MgCN2 (R-3m): theory against experiment

Lattice constant c
- calculated, r²SCAN: 14.13 Å
- calculated, rVV10: 14.23 Å
- calculated, GGA-PBE: 14.2 Å
- calculated, HSE: 14.09 Å
- calculated, GGA-PBEsol: 14.15 Å
- expt.: 14.128 Å (powder X-ray diffraction)

Lattice constant a
- calculated, GGA-PBEsol: 3.255 Å
- calculated, rVV10: 3.285 Å
- calculated, HSE: 3.275 Å
- calculated, GGA-PBE: 3.298 Å
- calculated, r²SCAN: 3.255 Å
- expt.: 3.273 Å (powder X-ray diffraction)

Formation energy
- calculated, MACE-MPA-0 (machine-learned potential): -0.703 eV/atom
- calculated, GGA-PBEsol: -0.683 eV/atom
- calculated, vdW-DF2: -0.918 eV/atom
- calculated, PET-MAD-S 1.6 (machine-learned potential): -0.813 eV/atom
- calculated, r²SCAN: -0.754 eV/atom
- calculated, vdW-DF: -0.869 eV/atom
- calculated, HSE: -0.627 eV/atom
- calculated, GGA-PBE: -0.65 eV/atom
- calculated, r2SCAN0: -0.75 eV/atom
- calculated, DFT-LDA: -0.837 eV/atom
- calculated, PET-OMat-S (machine-learned potential): -0.711 eV/atom
- calculated, the RPA on formation and cohesion (on r2SCAN's orbitals): -0.67 eV/atom
- calculated, rev-vdW-DF2: -0.717 eV/atom
- calculated, HSEsol: -0.683 eV/atom
- expt.: -61 kcal/mol, or -0.661 eV/atom (formation enthalpy, 298 K)
- expt.: -60.3 kcal/mol, or -0.654 eV/atom (formation enthalpy, 298 K)
- expt.: -252.3 kJ/mol, or -0.6537 eV/atom (formation enthalpy)